Crystal & Space group & Case & Method & Result & observed \\
\hline
ZnSiO3 & R3c & - & LDA & average volume per atom 8.2 Å³ per atom & ZnSiO3 (C2/c): volume = 11.05 Å³/atom (diffraction) \\
HfTaPtSe6 & #156 & - & HSE06 & calculated VBM–CBM gap 0.00 eV & - \\
In2Ga2N3Sb & R3m & at 8 GPa & r2SCAN & calculated VBM–CBM gap 0.00 eV & - \\
GaAl3As2Sb2 & #8 & - & vdW-DF2 & average volume per atom 28.6 Å³ per atom & - \\